Calculated properties

r2SCAN gives BaCu2S2 (I41/amd, #141) (-3% biaxial strain in the (001) plane) a V/N of 24.0 Å³/atom. As measured, unstrained BaCu2S2 (Pnma) has a volume of 19.51 Å³/atom (diffraction).

TM predicts that In3BN2P2 (P-4m2) has a V/N of 16.6 Å³/atom.

HSE06 predicts that Ir3In2Al (P4/mmm, #123) (+3.6% biaxial strain in the (001) plane) has a V/N of 15.9 Å³/atom.

OFR2 predicts that Li4HfS4 (I-42m, #121) has a V/N of 21.0 Å³/atom.